Computed values

According to PET-OMat-S (machine-learned potential), trigonal FeCoNi (space group P3m1, trigonal) has a bulk modulus of 168 GPa. As measured, FeCoNi (alloy, Fm-3m) has a bulk modulus of 177 GPa (from single-crystal sound velocities).
At the PBEsol level, cubic PtCuIn (space group F$\bar{4}$3m, cubic) shows a bulk modulus of 134 GPa.
At the r2SCAN level, trigonal In$_{3}$As$_{2}$Sb (space group P3m1, trigonal) shows a bulk modulus of 51 GPa.
According to PBE, tetragonal In$_{3}$GaAs$_{2}$Bi$_{2}$ (space group P$\bar{4}$m2, tetragonal) (lattice fixed to that of In$_{3}$GaAs$_{2}$Sb$_{2}$) has a bulk modulus of 50 GPa.
At the SevenNet-0 (machine-learned potential) level, trigonal Ga$_{2}$AlP$_{3}$ (space group P3m1, trigonal) shows a bulk modulus of 75 GPa.
At the PBEsol level, rhombohedral GaInO$_{3}$ (space group R3, rhombohedral) shows a bulk modulus of 152 GPa.
At the PBE level, In3PAsSb (space group P3m1) shows a bulk modulus of 46 GPa.
At the PET-OMat-S (machine-learned potential) level, BaFe2ZrO6 (space group R3) shows a bulk modulus of 121 GPa.